rev-vdW-DF2 run on Ge2MnSe4 (C2/m), spins 120° spiral finished: highest spin magnetic moment among all atomic sites = 2.890 μ_B
HSE run on NbVF6 (I4/mmm), +2% biaxial strain in the (110) plane, other dimensions held finished: highest spin magnetic moment among all atomic sites = 2.646 μ_B
vdW-DF2 run on FeTeCl7 (P1) finished: highest spin magnetic moment among all atomic sites = 3.662 μ_B
mBEEF run on infinite-layer YNiO2 (P4/mmm) (remark: doubtful) finished: highest spin magnetic moment among all atomic sites = 0.942 μ_B
PBE+U run on Ca2V2O6F (P1) finished: highest spin magnetic moment among all atomic sites = 0.990 μ_B
HSE06+D3 run on C6H16CoN10O8 (P-1) finished: highest spin magnetic moment among all atomic sites = 2.755 μ_B
WC run on LiCrS2 (P-3m1) (remark: not the ground state) finished: highest spin magnetic moment among all atomic sites = 2.690 μ_B, E_MAE (easy axis > 0) = -0.004 meV/atom, uniaxial magnetocrystalline anisotropy constant Ku (positive for easy axis) = -0.045 MJ/m³, orbital moment m_orb of the most strongly magnetic element = -0.025 μ_B; vs experiment: ordered moment 2.26 μB (for Cr, powder neutron diffraction)
HSE run on SrFeBi2O6 (R3), +1% uniaxial strain along [0001] finished: highest spin magnetic moment among all atomic sites = 4.180 μ_B
HSE run on Ba2CoOsO6 (I4/mmm), on the lattice of Sr2CoOsO6 finished: highest spin magnetic moment among all atomic sites = 2.717 μ_B
HSE run on Cs2CrBr6 (Fm-3m), +3% uniaxial strain along [110] finished: highest spin magnetic moment among all atomic sites = 3.051 μ_B
HSE run on Ca3HfTiMnO9 (P3m1) finished: highest spin magnetic moment among all atomic sites = 2.869 μ_B
HSE run on RbIrAsO6 (P312) finished: highest spin magnetic moment among all atomic sites = 1.515 μ_B
LDA run on Mg3Mn3Se2Te4 (P3m1) finished: highest spin magnetic moment among all atomic sites = 4.682 μ_B
r²SCAN run on Ta2VO6 (P42/mnm), +2% biaxial strain in the (100) plane (remark: not the ground state) finished: highest spin magnetic moment among all atomic sites = 2.478 μ_B, ΔE vs. the undeformed cell = 7.657 meV/atom, average in-plane stress (σxx + σyy)/2 (tensile > 0) = 5.431 GPa
HSE run on Y2Ru2O7 (Fd-3m), -2% biaxial strain in the (001) plane (remark: doubtful: the run may have ended in a false, metastable or unconverged electronic or spin state) finished: highest spin magnetic moment among all atomic sites = 0.072 μ_B; vs experiment: unstrained Y2Ru2O7 (cubic pyrochlore, Fd-3m): ordered moment 1.36 μB (for Ru, neutron powder diffraction)
HSE12s run on Li5IrO4 (C2/m) finished: highest spin magnetic moment among all atomic sites = 1.526 μ_B